Computed values

Formula; Symmetry; Case; Theory; Remark; Result; observed
P2Se5; Fdd2; -; MACE-MPA-0 (machine-learned potential); -; V/N 34 Å³/atom; P2Se5 (P21/c): volume 26.97 Å³/atom (295 K, diffraction)
Ge4ScBi3Te10; Pm; +1.5% biaxial strain in the (001) plane; DFT (r2SCAN); -; "cell parameter a 9.829 angstrom; lattice parameter b 6.117 angstrom; unit cell dimension c 10.01 angstrom; theoretical density 6.181 g/cc; ⟨dNN⟩ 2.846 angstrom; d_min(Bi–first shell) 2.920 angstrom"; -
tetragonal Cu2TlInSe4; I-4; -; PET-OMAD-S (machine-learned potential); -; lowest q = 0 optical phonon frequency ν_opt (minus sign if imaginary) 48.91 cm-1; -
trigonal AlBN2; P3m1; -; mBJ; -; directional harmonic mean hole mass ⟨1/mh*⟩⁻¹ 0.984 m0; -
CaCrCl5; C2/c; spins ferromagnetic; DFT (PBEsol); -; V/N 24 Å³/atom; -
ScTaO4; P-4m2; -; DFT (r2SCAN); -; formation enthalpy -3.4 eV/atom; -
SbI3; -; freestanding sheet, +1.6% in-plane biaxial strain; DFT (r2SCAN); -; "strain energy per atom 1.722 meV/atom; avg. in-plane σ2D (tension > 0) 0.282 N/m"; -
Cu2O; Pn-3m; -; DFT (PBEsol); -; V/N 13 Å³/atom; volume 12.97 Å³/atom (diffraction)
orthorhombic MgAg2SiTe4; Ama2; -; DFT (PBE); doubtful; electronic density of states near the Fermi level (within about 0.4 eV) 0.318 states/eV per atom; -
orthorhombic FeSeO4; Cmcm; -; PBE+U; not the ground state; "electronic density of states near the Fermi level (within about 0.4 eV) 0.163 states/eV per atom; near-EF spin polarization 81.61 %; maximum atom-resolved spin moment 3.753 Bohr magnetons"; -
rhombohedral RbBe2BO3F2; R32; -; DFT (PBE); -; "lowest q = 0 optical phonon frequency ν_opt (minus sign if imaginary) 71.25 cm-1; average high-frequency dielectric constant 2.187; directionally averaged long-wavelength refractive index 1.479; signed birefringence (nε − nω) -0.081"; size of the birefringence 0.078 (at 400 nm)
tetragonal YGaN2; P4/mmm; -; DFT (PBE); -; V/N 13 Å³/atom; -